formula & space group & case & theory & remark & magnetic moment [Bohr magnetons per atom] & measured \\
\hline
chromium difluoride (CrF$_{2}$) & P2$_{1}$/c & (001) slab, film thickness 9.4 Å & PBE & - & 1.33 & - \\
CoPtNi & - & (001) film, about 13 Å thick ({0001} on the underlying hexagonal axes), with Al for the outermost Pt & WC & - & 0.74 & - \\
NbCrAlC(11$\bar{2}$0) slab & P$\bar{6}$m2 & film thickness 7.4 Å & r2SCAN & - & 0.47 & - \\
iron monosilicide (FeSi) & P6$_{3}$/mmc & - & PBEsol & - & 0.39 & FeSi (phase not stated): saturation moment per atom = 0.1 μB (5 K, disordered alloy, per Fe atom, magnetisation measurements) \\
SmScCo$_{4}$ & F$\bar{4}$3m & - & PBEsol & doubtful & 0.25 & - \\
BaSrCuWO6 & I-4 & - & vdW-DF-cx & doubtful: it relaxed to a cell whose proportions differ from the given one's by over 8% & 0.00 & - \\
fct iron platinum(101) slab & - & film thickness 8.7 Å & PBEsol & - & 1.66 & - \\
Fe$_{2}$Co$_{3}$ZnO$_{8}$ & Imm2 & - & PBEsol & - & 0.36 & - \\
MnNi$_{2}$Cl$_{6}$ & C2/m & 2D form, 1-layer slab & vdW-DF-cx & - & 1.00 & - \\
FeNi & Pm$\bar{3}$m & - & PBE & - & 1.71 & Fe0.5Ni0.5 (alloy, Fm-3m): saturation moment per atom = 1.69 μB (experimental value quoted from Swartzendruber et al.) \\
L12 VPt$_{3}$ & - & - & PBEsol & - & 0.31 & saturation moment per atom = 0.0253 μB (Cu3Au type, atomically ordered) \\
MnNiCl$_{2}$I$_{2}$ & Cm & 2D form, 1-layer slab & rev-vdW-DF2 & - & 1.15 & - \\
VNbSe$_{4}$(001) slab & P2$_{1}$/c & film thickness 11.5 Å & PBEsol & - & 0.13 & - \\
L10 CoPt & P4/mmm & - & PBEsol & - & 1.10 & net moment = 1.2 μB/atom \\
B2 NiMn & Pm-3m & (110) surface, 8.1 Å film & revPBE & - & 2.17 & - \\
MnIrSi & Pnma & - & PBE & - & 1.18 & - \\
rutile vanadium(IV) oxide(100) slab & - & film thickness 4.6 Å & PBE+U & - & 0.33 & - \\
Ta$_{3}$CrTe$_{3}$Se$_{5}$ & - & 2D form & PBE & - & 0.10 & - \\
Co$_{3}$Ag & Pm$\bar{3}$m & - & WC & - & 1.32 & - \\
CoPtAgAl & F-43m & (110) surface, 6.4 Å film & PBEsol & doubtful & 0.32 & - \\
ilmenite TiFeO3 & R-3 & - & PBE & - & 0.80 & - \\
VNbS$_{4}$ & Pm & 2D form, 2 ML & PBE+D3(BJ) & - & 0.27 & - \\
MnFeB8 & P2/m & - & PBE & - & 0.05 & - \\
TiAu$_{2}$(001) slab & I4/mmm & film thickness 12.7 Å & WC & - & 0.14 & - \\